DFT results

Tl2ZrBr6 [C2/m] by optB88-vdW -> reciprocal of the direction-averaged inverse hole effective mass 1.372 m₀
Au₃GaSn intermetallic [P2₁/m] by MACE-MPA-0 (machine-learned potential) -> Voigt–Reuss–Hill shear modulus 10.21 GPa, isotropic Young's modulus in the Voigt–Reuss–Hill (VRH) scheme 29.12 GPa, Poisson's ratio νH in the Hill approximation 0.426, longitudinal sound speed in the polycrystalline material 2.554 km s⁻¹, shear sound speed (polycrystalline) 0.915 km s⁻¹, elastic-constant Debye temperature TD 111.8 K
lanthanum iron aluminum oxide (La₃FeAl₂O₉) [P3̄m1] by PBE0 (remark: doubtful) -> computed maximum bandgap in the neighbourhood of the Fermi energy 4.376 eV
copper germanide (Cu₅Ge) [C2/m], neutral Cu-on-Ge antisite defect (Cu_Ge), Cu-rich case, periodic cell with 36 atoms by LDA (remark: doubtful: it includes the strain energy of another functional's geometry) -> E_f 0.26 eV
PtTa2Te6 [C2/m] by rVV10 -> computed energy gap 0.00 eV
ordered Si₀.₅Sn₀.₅ (001) surface [P4₃22], 8.9 Å thick hydrogen-passivated film by r2SCAN -> IP 5.10 eV
ZnSO4 [Pnma], As substituting for O (site 2 of 3), 6.25% As by PBEsol+SOC -> net spin magnetization integrated over the cell 0.998 Bohr magnetons, largest local magnetic moment (spin contribution) 0.384 Bohr magnetons, magnitude of the largest atomic orbital magnetic moment 0.004 Bohr magnetons
CdZn4SeTe4 [Imm2], (100) surface, 6.4 Å film by HSE06 -> IP 5.86 eV
W₆Si₃C₂N [P2] by PET-MAD-S 1.6 (machine-learned potential) -> ΔEf 0.02 eV per atom
WMoRu₅Co intermetallic [Amm2], Pd incorporated on the Co sublattice (Pd_Co), substitution level 1/4 by PBEsol -> substitutional energy -0.09 eV
palladium platinum germanide (PdPtGe) [I4̄m2] by HSE06 -> density of states within about 0.2 eV of the Fermi energy 0.224 states/eV per atom, mean magnitude of the group velocity on the Fermi surface 11.98 10⁵ m/s
ordered BiSbAs₀.₅P₁.₅ [Cm] by r2SCAN -> alloy formation enthalpy from the Pm parent compounds BiSbAs₂ and BiSbP₂ -0.205 meV per atom
cobalt chromium arsenide (CoCrAs₂) [Pmn2₁], (100) face, 5.2 Å slab by r2SCAN -> E_surf 1.38 J m-2
ordered Sn₀.₃₁₂₅Ge₀.₂₅Si₀.₄₃₇₅ [Pm] by r2SCAN -> unit cell dimension a 7.142 Å, cell length b 4.117 Å, c lattice constant 13.64 Å, interaxial angle β in the conventional cell 90.10 degrees
Bi5Se8 [F-43m], (001) surface, 17.9 Å film by r2SCAN+D4+SOC -> density of states within about 0.2 eV of the Fermi energy 0.370 states/eV per atom
RbAg2PS2Se2 [C2], neutral Se-on-S antisite, 32-atom cell, from the pure elements by PET-OMat-S+D3(BJ) (machine-learned potential) -> E_f 0.44 eV
Ge₇S₂Se₄Te [Cm], neutral Se monovacancy (V_Se) (site 2 of 4), 42-atom simulation cell by PBEsol -> average nearest-neighbor outward relaxation at the defect site -0.146 Å, maximum host-atom displacement 0.468 Å
Ru₂Cu₃Pt₅Al₄ intermetallic [Amm2] by HSE06 -> density of states within about 0.4 eV of the Fermi energy 0.393 states/eV per atom
δ′-niobium nitride by HSE12s -> atomic volume 10.4 Å^3/atom [experiment: volume 10.55 Å³/atom (diffraction)]
lithium mercury tin telluride (Li₂HgSnTe₄) [I4̄2m], Sb incorporated on the Sn sublattice (Sb_Sn), substitution level 1/4 by HSE06 (remark: doubtful: it includes the strain energy of another functional's geometry) -> substitutional energy 1.23 eV
ordered Mg₀.₂₅Zn₀.₂₅Hg₀.₅S₀.₂₅Te₀.₇₅ [Amm2] by HSE06 -> ΔEf -0.50 eV per atom
Sr₂HFCl₂ [P4̄m2], neutral Sr monovacancy (V_Sr), 24-atom simulation cell by HSE06 -> average nearest-neighbor outward relaxation at the defect site -0.257 Å, maximum host-atom displacement 0.798 Å
BeTlCl3 [C2/m] by r2SCAN+SOC -> computed minimum direct band gap 4.406 eV
NbWIrO9 [P3], neutral W interstitial, 36-atom cell, from the pure elements by HSE06 (remark: doubtful: it includes the strain energy of another functional's geometry) -> E_f -9.41 eV